vdW-DF-cx run on trigonal Na₂LiFeH₆ (space group P3̄m1), up-up-down spin configuration finished: largest single-site spin moment (m_max) = 1.088 μB, total energy with respect to the ferromagnetically initialised state = 2.338 meV per Fe atom
B1WC run on rhombohedral SrFeBi₂O₆ (space group R3), +3% uniaxial strain parallel to [0001] finished: largest single-site spin moment (m_max) = 4.084 μB
PBEsol run on CuGe2O5 (space group P-1), on the lattice of CdGe2O5 finished: largest single-site spin moment (m_max) = 0.607 μB
optB88-vdW run on monoclinic Na₂ScFeO₄ (space group P2/m) finished: largest single-site spin moment (m_max) = 3.908 μB
HSE06 run on trigonal BaFeS₂O₈ (space group P3̄m1) finished: largest single-site spin moment (m_max) = 3.649 μB
HSE12 run on FeBiO4 (space group I41/a), at 6 GPa (remark: doubtful: the result may owe much to the strain of another method's geometry) finished: largest single-site spin moment (m_max) = 3.167 μB
WC run on trirutile copper(II) tantalate finished: largest single-site spin moment (m_max) = 0.592 μB
HSE06 run on Ga2CrTeO8 (space group Cmmm), +2.4% biaxial strain in the (001) plane finished: largest single-site spin moment (m_max) = 2.133 μB
HSE06 run on orthorhombic Mn₅Pt (space group Cmmm), under +1.12% shear between [001] and [100] (remark: doubtful: the result may have an error that comes from the set-up or the analysis) finished: largest single-site spin moment (m_max) = 3.990 μB
HSE06 run on monoclinic Mn₃AlTe₆ (space group Pm), at a pressure of 1.5 GPa finished: largest single-site spin moment (m_max) = 4.189 μB
LDA run on CuFeCoSnGe (space group Pmma), spins parallel finished: largest single-site spin moment (m_max) = 0.467 μB
HSE06 run on tetragonal ZnV₂O₄ (space group I4₁/amd), at a pressure of 6 GPa finished: largest single-site spin moment (m_max) = 1.810 μB; vs lab value: ZnV2O4 (I41/amd) at ambient pressure: ordered moment 0.65 μB (for V, 1.8 K, neutron powder diffraction)
WC run on cubic TiCo (space group Pm3̄m), under uniaxial strain of -3.6% in the [111] direction, other dimensions fixed (remark: doubtful) finished: largest single-site spin moment (m_max) = 0.681 μB, elastic strain energy = 6.730 meV atom⁻¹
PBEsol run on BaMoPO6 (space group P-31c), on the lattice of BaMoAsO6 finished: largest single-site spin moment (m_max) = 0.784 μB
HLE17 run on triclinic C₁₀H₁₄N₄NiO₁₀ (space group P1̄), at a pressure of 6 GPa finished: largest single-site spin moment (m_max) = 1.606 μB
HSE06 run on LiOsBr6 (space group R-3m), at 1 GPa finished: largest single-site spin moment (m_max) = 2.199 μB